BeO (space group F-43m), +1% biaxial strain in the (110) plane by MS-B86bl => atomic volume 7 A^3/atom [experimental value: unstrained BeO (P63mc): volume = 6.90 Å³/atom (diffraction)]
B3Mo2 (space group Imm2, #44) by hybrid DFT (HSE06) => atomic volume 10 A^3/atom
PtSb2 (space group Fm-3m) by optB88-vdW => atomic volume 25 A^3/atom [experimental value: PtSb2 (Pa-3): volume = 22.28 Å³/atom (diffraction)]
AgBa2Cd2CuS5 (space group Cm, #8) by r2SCANh+SOC => atomic volume 24 A^3/atom